triclinic C34H42N6NiS4 (P-1, no. 2), at a pressure of 0.5 GPa by r²SCAN+rVV10 => mean atomic volume 9.5 Å^3/atom [measured: C34H42N6NiS4 (P-1) at ambient pressure: volume 10.96 Å³/atom (296 K, diffraction)]
orthorhombic Ti2RhNiAg2Al2 (F222, no. 22) by r²SCAN => ρ 7.227 g/cm^3, nearest-neighbor distance averaged over all atoms 2.556 Å, unit-cell parameter a 8.611 Å, lattice parameter b 8.846 Å, c lattice constant 12.72 Å
orthorhombic CuIrSnSe4 (Imma, no. 74) by MACE-MPA-0 (machine-learned potential) => incompressibility 66 GPa
tetragonal Sr2CoPd3Ge4 (P-4m2, no. 115) by PET-OMat-S (machine-learned potential) => minimum optical phonon frequency ω_min at the Γ point (imaginary modes negative) 61.59 1/cm
monoclinic NiCu2 (C2/m, no. 12), at a pressure of 16 GPa by PBEsol+DMFT => long-time d-shell moment in the paramagnet (maximum over sites) 0.157 μB, largest instantaneous d-electron local moment 0.977 μB, mass enhancement m*/m 1.552
orthorhombic RuCo2NiIrAl5 (Amm2, no. 38) by HSE06 => spin polarisation in the vicinity of the Fermi level 13.75 %, largest local magnetic moment (spin contribution) 1.220 μB
Hg2CuTi-type Mn2CoGe, -2.25% biaxial strain parallel to (001) by PBEsol+SOC => magnetic moment per atom 0.75 μB/atom [measured: unstrained Mn2CoGe (F-43m): saturation moment per atom 0.7475 μB (polycrystal, 5 K, SQUID)]
tetragonal CaTiRhP2 (I-4m2, no. 119) by PBEsol+DMFT => computed band-gap energy 0.00 eV
rhombohedral Pt3Ni5 (R3m, no. 160), spin-polarized, FM by rMS-RPBEl => magnetic moment per atom 0.60 μB/atom
orthorhombic La4CuAg5 (Amm2, no. 38) by PET-MAD-S 1.6 (machine-learned potential) => minimum optical phonon frequency ω_min at the Γ point (imaginary modes negative) 31.53 1/cm
stibnite Sb2S3 (Pnma), +0.75% uniaxial strain along [001] by rev-vdW-DF2 => computed band-gap energy 1.22 eV [measured: unstrained Sb2S3 (orthorhombic, Pnma): band gap 1.7 eV (300 K)]
tetragonal Ba2CaRuSe6 (I4/m, no. 87), +2.4% biaxial strain parallel to (001) by r²SCAN => unit-cell parameter a 6.930 Å, c lattice constant 11.90 Å, ρ 5.171 g/cm^3, nearest-neighbor distance averaged over all atoms 2.749 Å, d_min(Ca–first shell) 2.913 Å, longest Ca bond length in the first coordination shell 2.913 Å
trigonal In3GaPAs3 (P3m1, no. 156), -0.75% biaxial strain parallel to (0001) by HSE06 => computed minimum direct band gap 0.618 eV
Na2MnTeO6 (R3), spins alternating (10-11) planes by TM => largest local magnetic moment (spin contribution) 2.695 μB
orthorhombic Hf3GeN (Cmcm, no. 63), -1.6% biaxial strain parallel to (100) by r²SCAN => unit-cell parameter a 3.475 Å, lattice parameter b 10.85 Å, c lattice constant 8.354 Å, ρ 13.12 g/cm^3, nearest-neighbor distance averaged over all atoms 2.326 Å, d_min(N–first shell) 2.182 Å
monoclinic In3GaTeSe2S (P2/m, no. 10) by HSE06+D3 => mean atomic volume 29.5 Å^3/atom
trigonal PoPBr (P3m1, no. 156) by r²SCAN+rVV10 => ΔE_f -0.15 eV per atom
orthorhombic SrPbHf2O6 (Imm2, no. 44), -1.5% biaxial strain parallel to (100) by GGA-PBEsol => median optical transition energy 6.888 eV, elastic strain energy 7.092 meV/atom, mean in-plane normal stress in the tension-positive convention -5.468 GPa
tetragonal VCoGe2 (P4/nmm, no. 129), +1% biaxial strain in (001), no Poisson relaxation by GGA-PBEsol => DOS near E_F (about ±0.2 eV) 0.769 states/eV per atom, elastic strain energy 3.277 meV/atom, mean in-plane normal stress in the tension-positive convention 3.803 GPa
orthorhombic OsRhPtNi (Pmmm, no. 47) by r²SCAN => unit-cell parameter a 3.746 Å, lattice parameter b 3.783 Å, c lattice constant 3.808 Å, ρ 16.83 g/cm^3, nearest-neighbor distance averaged over all atoms 2.662 Å, d_min(Ni–first shell) 2.662 Å
cubic NpAl3 (Pm-3m, no. 221), uniaxial strain ∥ [110]: +3% by r²SCAN (remark: not the ground state) => magnetic moment per atom 0.98 μB/atom
tetragonal Y5Cu4Ga (P4/mmm, no. 123), at a pressure of 4 GPa by GGA-PBEsol => mean atomic volume 19.5 Å^3/atom
orthorhombic YIn3AlN5 (Imm2, no. 44), keeping the ScIn3AlN5 lattice by SevenNet-l3i5 (machine-learned potential) => incompressibility 155 GPa
ScPt2Cu (P4/mmm), on the lattice of ScPt2Hg by r²SCAN => DOS near E_F (about ±0.2 eV) 0.202 states/eV per atom, average electron speed at the Fermi level 5.843 10⁵ m/s